Simulation summary

- orthorhombic germanium monosulfide (#62), nanosheet, 3L: rev-vdW-DF2 average nearest-neighbor distance ⟨dNN⟩ 2.440 angstrom, thickness d from the bottommost to the topmost atom 13.13 angstrom, average layer-to-layer distance 5.253 angstrom
- orthorhombic ordered Zr₀.₅Hf₀.₅Ge₀.₅Si₀.₅O₄ (#47): PBE compression modulus 203 GPa
- trigonal WTaSSe₃ (#156), P incorporated on the S sublattice (P(S)), 1 in every 4 substituted: r²SCAN (remark: doubtful: it includes the strain energy of another functional's geometry) substitutional energy 2.00 eV
- trigonal tellurium (Te) (#152), (0001) face, slab thickness = 10.0 Å: LDA surface energy σ 0.55 J/m^2
- trigonal TiNbN₂ (112̄0) surface (#156), slab thickness = 9.6 Å: r²SCAN workfunction 3.47 eV
- trigonal WTiCN (#156), Zr incorporated on the Ti sublattice (Zr(Ti)), 25% Zr doping: PBE lattice constant a 2.943 angstrom, unit-cell parameter c 5.683 angstrom, average distance from the dopant site to its 6 nearest neighbors 2.284 angstrom, volume change per atom 3.090 %
- α-cristobalite germanium dioxide: PBEsol static relative permittivity 5.7 [expt.: GeO2 (P42/mnm): static permittivity = 14.5 (single crystal, in the basal plane, infrared reflectance)]
- orthorhombic ordered CdSe₀.₇₅Te₀.₂₅ (#38): PBE formation enthalpy -0.57 eV per atom
- monoclinic ReWSe₄ (#8), nanosheet, 1 layer thick: PBE+D3(BJ) formation enthalpy -0.22 eV per atom
- orthorhombic Ni₉PtFeMn (#38): SevenNet-0 (machine-learned potential) average volume per atom 11.4 A^3/atom
- NiFe₂, thin film exposing the (101̄0) face, ~10 Å thick ({211} of the parent cubic lattice), outermost Fe replaced by Al: LDA net spin moment 1.06 Bohr magnetons per atom
- orthorhombic Ni₃Co₃Fe₂ (#47): LDA average volume per atom 10.2 A^3/atom
- tetragonal FeMnNi₂ (#123): LDA density of states N(E) averaged over approximately EF ± 0.2 eV 0.959 states/eV per atom, average Fermi velocity 2.901 10⁵ m/s, near-EF spin polarization -27.93 %, maximum spin magnetic moment on a single atom 3.196 μ_B
- InSb3Se4TeS, sheet: PBE (remark: doubtful) E_vac − E_VBM 5.18 eV
- tetragonal MnCuKS₂ (#119): PBEsol lowest zone-center optical phonon frequency (negative if imaginary) 86.64 cm^-1
- scandium aluminate perovskite (001) surface (#62), slab thickness = 9.9 Å: PBEsol E_vac − E_VBM 6.39 eV
- GeSi3C3Sn (P3m1), neutral Sn interstitial, 32-atom cell, from the pure elements: PBE defect formation energy 3.93 eV
- orthorhombic Al₂YN₃ (#36): LDA calculated E_gap 2.17 eV
- tetragonal iron indium sulfide (FeIn₂S₄) (#141), Cr incorporated on the Fe sublattice (Cr(Fe)), 1 in every 4 substituted: PBE substitutional energy 0.06 eV
- trigonal Sn₂GeSeTe₂ (112̄0) surface (#156), slab thickness = 4.3 Å: HSE06@PBE E_vac − E_VBM 5.04 eV
- GaAl2Sb3 (P3m1), P substituting for Sb (next to 1 Al and 3 Ga), 1 in 12: PBEsol substitutional energy -0.21 eV
- rhombohedral ordered Mg₀.₅Cd₀.₅SnO₃ (#146), Al incorporated on the Sn sublattice (Al(Sn)) (site 2 of 2), 25% Al doping: PBEsol calculated largest eigenvalue gap in the neighborhood of the Fermi level 1.934 eV, calculated energy gap between occupied and unoccupied states 0.000 eV
- cubic gallium antimonide (110) surface, slab thickness = 11.0 Å: PW91 electron affinity 3.92 eV [expt.: electron affinity = 4.06 eV (single crystal, (110) face, photoelectric threshold minus gap)]
- GaAlTe2 (P3m1): HSE06@PBE calculated E_gap 1.19 eV